Computed values

According to rev-vdW-DF2, ZnSn4S5 (I4/mmm) (at 4.5 GPa) has an average volume per atom of 21.8 A^3/atom.

According to r²SCAN+D3(BJ), wurtzite HgSe has an average volume per atom of 29.3 A^3/atom. Measurements on HgSe (F-43m) find a volume of 28.15 Å³/atom (diffraction).

At the rev-vdW-DF2 level, CrPC (R-3m) shows a calculated density of 4.830 g cm⁻³, an average nearest-neighbour interatomic distance of 2.062 angstrom, an a-axis lattice constant of 2.632 angstrom, a unit-cell parameter c of 32.66 angstrom and a ⟨dNN⟩ (P site, 3-fold coordination) of 2.302 angstrom.

According to GGA-PBEsol, Pd2SnPr2 (P4/mbm) (on the lattice of Pr2SnGe2) has a N(E) within ~0.2 eV of EF of 3.594 states/eV per atom, a spin polarisation near the Fermi level of 79.26 % and a largest atomic spin magnetic moment of 2.038 μB.

According to GGA-PBE, a two-dimensional (2D) nanosheet of ordered In0.75Ga0.25Se (+4.8% uniaxial strain in its plane, at right angles to a shortest lattice vector, other dimensions held) has a theoretical energy band gap of 1.01 eV.

According to GGA-PBEsol, alpha-Nb2C (Pnma) (+0.75% biaxial strain in the (001) plane) has a maximum distance from C to its first-shell neighbors of 2.228 angstrom and a lattice strain perpendicular to the (001) planes of -0.515 %.

According to PET-OMAD-S (machine-learned potential), InScNP (P3m1) (+0.75% biaxial strain in the (0001) plane) (remark: without LO-TO splitting) has a top zone-centre optical mode of 468 cm-1.

According to GGA-PBE, PdCoGeSi (Pmn21) has an average volume per atom of 14.3 A^3/atom.